Simulation summary

- triclinic B23 H1 Nb11 V1 (P1), element: H: r²SCAN, harmonic one-dimensional root-mean-square displacement of hydrogen at 298 K from r2SCAN 0.135 Å
- orthorhombic C2 Hf1 N4 (Pbcn): DFT (r2SCAN) ρ_calc 3.80 g/cm³, energy relative to competing phases 27 meV/atom, cohesive energy 6.46 eV per atom
- tetragonal Ir3 Ni1 (I4/mmm): DFT (r2SCAN) formation energy E_f of the most favorable swap defect between two different elements -0.06 eV
- CuBO2 (I-42d): DFT (r2SCAN) shear modulus G 80 GPa, Young's modulus E 214 GPa
- hexagonal Li1 Mg1 Sb1 (P6₃mc), H interstitial defect (Hᵢ): r²SCAN+rVV10 H–host binding energy for a single guest atom -1.21 eV, relaxation volume Ω_rel of an interstitial hydrogen atom -4.5 Å^3, change in total magnetization of the cell upon insertion of one H atom 0.00 μ_B
- trigonal Cu1 Ga6 Ir3 (P3m1), (01-11) surface plane: DFT (r2SCAN) surface energy σ 1.15 J m⁻²
- tetragonal Be2 Mn1 P2 (P-4m2): DFT (r2SCAN) enthalpy of formation -0.39 eV per atom
- Ba21OSe6S8F12 (P-31m), (2-1-14) surface: the study of adsorption in HSE06 (starting from r²SCAN's structures) (remark: at this coverage) energy of hydrogen adsorption with the Heyd–Scuseria–Ernzerhof (HSE06) functional 0.11 eV
- Y5Al3Se12 (Ia-3d): r²SCAN+rVV10 enthalpy of formation -1.69 eV per atom
- Nb3Pt2B7 (P-3m1): DFT (r2SCAN) ρ_calc 10.19 g/cm³, energy relative to competing phases 149 meV/atom, cohesive energy 6.68 eV per atom, DOS at the Fermi level 0.42 per eV per atom
- trigonal Mg1 O6 Pd1 Te1 (P312): r²SCANh computed electronic band gap 2.90 eV
- TaFeCo (Imma), (301) surface: DFT (r2SCAN) surface energy σ 3.01 J m⁻²
- cubic Al4 Fe1 Li1 O8 (F-43m): r²SCAN+U shear modulus G 102 GPa, Young's modulus E 260 GPa
- orthorhombic Ge4 Hf3 Sc2 (Pnma): DFT (r2SCAN) mean atomic volume 19.2 Å³/atom
- rhombohedral Na1 Te2 Y1 (R-3m): r²SCAN+rVV10 computed lowest direct bandgap 2.49 eV
- wurtzite GaN (P63mc): DFT (r2SCAN) shear modulus G 114 GPa, Young's modulus E 287 GPa; vs experimental value: shear modulus 123 GPa (isotropic average of measured elastic constants), Young's modulus 295 GPa (nanoindentation)